Computed values

We ran GGA-PBE on ordered Ge0.5Si0.5S2 in I-4 (uniaxial [001] strain of -1.5%) and found that its volume is 24.2 Å³ per atom.
We ran GGA-PBEsol on CrTiCN in Cm and found that its lattice constant a is 5.062 Å, its lattice constant b is 2.991 Å, its lattice constant c is 5.044 Å, its density is 5.825 g/cm³, its mean distance to the nearest neighbour is 2.052 Å and its β of the conventional cell is 110.0 °.
When ordered Ge0.25Si0.75O2 in P-4 (uniaxial [100] strain of +2%) is calculated with rigid-ion Morse (force field) (remark: doubtful), the energy relative to the unstrained cell is 2.826 meV/atom and the uniaxial stress, positive in tension is 2.524 GPa.
We ran GGA-PBE on clinoenstatite-type MgGeO3 (under 1.5 GPa pressure) and found that its electron effective mass is 0.35 electron masses.
When WMo4 in Fmmm (-1% biaxial strain in the (001) plane) is calculated with MACE-MPA-0 (machine-learned potential), the energy relative to the unstrained cell is 4.839 meV/atom and the mean in-plane stress, positive in tension is -5.037 GPa.
We ran GGA-PBEsol on MnPd in P4/mmm (lattice parameters set to NiMn values) and found that its magnetic moment is 2.12 μB per atom.
When InPb in Pm-3m is calculated with SCAN, the density of states within about 0.2 eV of the Fermi level is 0.478 states/eV per atom and the mean Fermi velocity is 13.40 10⁵ m/s.
We ran GGA-PBE on rutile VO2 in P42/mnm and found that its volume is 9.9 Å³ per atom. In experiments on VO2 (P42/mnm), the volume is 9.77 Å³/atom (diffraction).
We ran RPBE on Al2NiHf in I4/mmm (under 4.5 GPa pressure) and found that its volume is 15.4 Å³ per atom.
We ran SevenNet-l3i5 (machine-learned potential) on Al3As2Sb in Imm2 (ε_biax = +2% in the (001) plane, all other strains zero) and found that its energy relative to the unstrained cell is 8.231 meV/atom and its mean in-plane stress, positive in tension is 2.415 GPa.
We ran GGA-PBEsol on VN in P-6m2 (lattice parameters set to NbN values) and found that its mean distance to the nearest neighbour is 2.215 Å and its mean distance from the V site to its 6 nearest neighbours is 2.215 Å.
We ran GGA-PBE on Ni2AuPtSi2 in P3m1 and found that its density of states within about 0.2 eV of the Fermi level is 0.374 states/eV per atom.
We ran rVV10 on a two-dimensional structure of GeSb2Se2Te2 (remark: doubtful) and found that its ionization energy is 4.55 eV.
We ran PBEsol+U on V4AgLuO12 in P-1 (remark: doubtful) and found that its hole mass (harmonic mean over directions) is 6.155 m_e.
We ran LAK on PbHgSSe in R3m and found that its electron effective mass is 0.20 electron masses.
We ran PBE+D3(BJ) on SnO in Pmn21 (+5.4% shear strain between [001] and [100]) and found that its static dielectric constant is 15.2. When unstrained SnO (tP4, P4/nmm) is measured, the static permittivity is 9.72.
We ran GGA-PBE on B2 RbCl ((111) plane strained biaxially by +2%) (remark: without LO-TO splitting) and found that its highest zone-center phonon is 95 cm⁻¹. In the lab, RbCl (Fm-3m) shows a highest zone-centre phonon of 118 cm⁻¹ (film, far-infrared transmission).
We ran LDA on IrPt3Ge2Si2 in Pm ((010) plane strained biaxially by +3%) and found that its density of states within about 0.2 eV of the Fermi level is 0.258 states/eV per atom.
We ran GGA-PBE on BiPb2AlO6 in Fm-3m (remark: without LO-TO splitting) and found that its highest zone-center phonon is 681 cm⁻¹.
We ran GGA-PBE on zinc blende ZnO ((111) plane strained biaxially by -1%) and found that its lowest optical phonon at the zone centre (negative if imaginary) is 368.7 cm⁻¹.
We ran PBE+D4 on In3As2Sb in Cm and found that its volume is 30.9 Å³ per atom.
When CdAg7 in Cmmm ((010) plane strained biaxially by +2%) is calculated with LDA, the calculated band gap is 0.00 eV.
We ran MACE-MPA-0 (machine-learned potential) on CoIr in R-3m ((0001) plane strained biaxially by +1%) and found that its volume is 13.2 Å³ per atom.
We ran GGA-PBE on MnZnO2 in P3m1 (-1.5% biaxial strain in the (0001) plane) and found that its magnetic moment is 1.24 μB per atom.
We ran PET-MAD-S 1.6 (machine-learned potential) on ordered Hf0.25Zr0.5Ti0.25O2 in Pm (uniaxial [001] strain of -0.5%) and found that its energy relative to the unstrained cell is 0.061 meV/atom and its uniaxial stress, positive in tension is -0.190 GPa.
When SnZnCu2Se4 in I-4 (lattice parameters set to Cu2ZnSnS4 values) is calculated with GGA-PBEsol, the mean distance to the nearest neighbour is 2.298 Å and the mean distance from the Se site to its 4 nearest neighbours is 2.332 Å.
When NbWO4 in Cmmm (+0.75% uniaxial strain along [100]) is calculated with GGA-PBEsol, the lattice constant a is 7.035 Å, the lattice constant b is 7.043 Å, the lattice constant c is 2.758 Å, the density is 8.281 g/cm³, the mean distance to the nearest neighbour is 1.997 Å and the shortest distance from W to its first shell of neighbours is 1.967 Å.
We ran LDA on MnCu3KS4 in P-43m ((001) plane strained biaxially by +1.5%) and found that its density of states within about 0.2 eV of the Fermi level is 0.529 states/eV per atom, its spin polarisation near the Fermi level is 100 % and its largest spin moment on one atom is 2.876 μB.
When B3 MgO is calculated with HSE, the calculated band gap is 5.43 eV. As measured, MgO (Fm-3m) has a band gap of 7.6 eV.
We ran LDA on a two-dimensional structure of MoS2 (ε_biax = +1.2% in plane) and found that its ionization energy is 5.94 eV.
We ran r²SCAN on Y3ScSi6N8O6 in Cm (remark: doubtful: it includes the strain energy of another functional's geometry) and found that its formation energy is -2.34 eV per atom.
We ran WC on NaCl-type SnS and found that its volume is 24.1 Å³ per atom. In the lab, it shows a volume of 24.39 Å³/atom (diffraction).